1. LuHCl (R$\bar{3}$m, #166), two-dimensional structure, 3 monolayers: HSE06+D3(BJ) (remark: doubtful) work function 2.8 eV
2. KTlCdSiS4 (I222): HSE lattice constant a 6.561 Å, lattice constant b 7.796 Å, lattice constant c 7.804 Å, density 4.262 g/cm³, mean distance to the nearest neighbour 2.474 Å, mean distance from Tl to its 14 nearest neighbours 3.522 Å
3. HgSe (Pnma, #62): r²SCAN+D3(BJ) hole mass (harmonic mean over directions) 0.637 m_e, shear modulus (Hill average) 9.54 GPa, Young's modulus (Hill average) 24.96 GPa, Poisson's ratio (Hill average) 0.308; vs measured: HgSe (F-43m): shear modulus 14.8 GPa (isotropic average of measured elastic constants), Poisson's ratio 0.361 (isotropic average of measured elastic constants); HgSe (zinc blende, F-43m): hole mass 0.78 m_e (single value)
4. Y3Ru2Ni (P4/mmm): GGA-PBEsol density of states within about 0.2 eV of the Fermi level 0.374 states/eV per atom, shear modulus (Hill average) 48.57 GPa, Young's modulus (Hill average) 127.5 GPa, elastic constant C11 205.2 GPa, elastic constant C12 65.83 GPa, elastic constant C13 71.40 GPa
5. NiCl$_{2}$ (P6$_{3}$mc, #186), point defect $\mathrm{S_{Cl}}$ (site 2 of 2), 1 in every 16 substituted: LDA (remark: doubtful: it includes the strain energy of another functional's geometry) substitution energy 1.2 eV
6. Sr$_{2}$Ag$_{2}$In (101) surface (P4/mbm, #127), 9.4 Å slab: r²SCAN work function 2.7 eV
7. La$_{3}$Zn$_{2}$ (110) surface (I4/mmm, #139), 7.9 Å slab: r²SCAN+SOC (remark: doubtful: it includes the strain energy of another functional's geometry) surface energy 0.8 J/m2
8. RhAuSn$_{2}$ (P$\bar{3}$m1, #164): vdW-DF3-opt2 density of states within about 0.2 eV of the Fermi level 0.453 states/eV per atom, mean Fermi velocity 7.992 10⁵ m/s
9. Ag$_{3}$Al$_{7}$ (110) surface (C2/m, #12), 8.7 Å slab: GGA-PBEsol work function 4.1 eV
10. WFeIr6 (P4/mmm), neutral Ir vacancy (site 1 of 2), 32-atom cell: GGA-PBEsol density of states within about 0.4 eV of the Fermi level 0.770 states/eV per atom, net spin moment of the cell 0.000 μB, largest spin moment on one atom 2.961 μB
11. MoIr3 (P63/mmc): LDA density of states within about 0.4 eV of the Fermi level 0.637 states/eV per atom
12. CaPtCuGa$_{2}$ (I$\bar{4}$m2, #119): GGA-PBEsol density of states within about 0.4 eV of the Fermi level 0.475 states/eV per atom
13. K$_{2}$B$_{2}$Se$_{7}$ (P$\bar{1}$, #2), point defect $\mathrm{V_{K}}$[0], 44-atom cell, chemical potentials of the pure elements: HSE (remark: doubtful: it includes the strain energy of another functional's geometry) formation energy 3.7 eV
14. ZrInSn (001) surface (Cmcm, #63), 6.2 Å slab: HSE density of states within about 0.2 eV of the Fermi level 0.558 states/eV per atom
15. CuGaAl (P4/nmm, #129), point defect $\mathrm{V_{Ga}}$[0], supercell size: 24 atoms: GGA-PBEsol density of states within about 0.4 eV of the Fermi level 0.339 states/eV per atom
16. CaMg$_{3}$Cu$_{3}$ (P6$_{3}$/m, #176): HSE density of states within about 0.4 eV of the Fermi level 0.306 states/eV per atom